Calculated properties

Measurements on FeGeO3 (C2/c) find a volume of 11.36 Å³/atom (diffraction). r²SCAN gives FeGeO3 clinopyroxene [C2/c] a volume per atom of 11.3 A^3/atom. r²SCAN predicts that Li3IrO4 [C2/m] has a volume per atom of 9.0 A^3/atom. r²SCAN predicts that Al<sub>7</sub>In<sub>4</sub>Au<sub>8</sub> [No. 6] has a volume per atom of 20.7 A^3/atom. r²SCAN predicts that cubic lead scandium tantalum oxide [No. 225] has a volume per atom of 13.4 A^3/atom. r²SCAN+rVV10 gives VK<sub>2</sub>Cl<sub>4</sub>F<sub>2</sub> [No. 12] a volume per atom of 22.2 A^3/atom. r²SCAN+rVV10 predicts that Pt<sub>2</sub>GeSiTe<sub>2</sub> [No. 4] has a volume per atom of 20.2 A^3/atom. r²SCAN gives Ti<sub>8</sub>HfC [No. 160] a volume per atom of 16.7 A^3/atom. r²SCAN+rVV10 gives Sc<sub>3</sub>CNF<sub>2</sub> [No. 160] a volume per atom of 12.1 A^3/atom.